Within DFT (r2SCAN), Co substituting for Cr in AgCrZrSe4 in P2/m (1 in 4) is found to have a cell spin magnetic moment of 9 μB and a largest on-site spin moment of 2.910 μB. Within DFT-LDA, the L12 YIn3 (111) surface (film thickness 10.5 Å) (remark: doubtful) is found to have a near-Fermi-level density of states (DOS, window half-width ≈ 0.2 eV) of 0.547 states/eV per atom. Within DFT (PBE), KAgO2 in P21/c is found to have a volume per atom of 15.7 Å³ per atom. the InGaP2 (11-20) surface in P3m1 (film thickness 10.0 Å) was studied in DFT (PBEsol), where its surface energy equals 0.62 J m⁻². Within hybrid DFT (HSE06), the alpha-tellurium dioxide (001) surface (film thickness 9.3 Å) is found to have a theoretical min. direct gap of 3.876 eV. Experimentally, bulk TeO2 (alpha-TeO2 (paratellurite), P41212) has a smallest direct gap of 3.79 eV (powder, diffuse reflectance spectroscopy). Within PET-OMat-S (machine-learned potential), a neutral Hf vacancy in HfZrO4 in P-4m2 (24-atom cell, from the pure elements) is found to have a defect formation enthalpy ΔH_f of 16.35 eV. A two-dimensional (2D) nanosheet of BiTaS4 in Cm (2 layers thick) was studied in DFT (r2SCAN) (remark: doubtful: the cells may differ in a second way, such as a distortion that only some of them made, so their differences needn't come from the stated change), where its WF equals 6.36 eV. Within optB88-vdW, a two-dimensional (2D) nanosheet of GST124 (GeSb2Te4) in R3m (thickness 1 layer) is found to have an energy of cleavage of 0.42 J m⁻².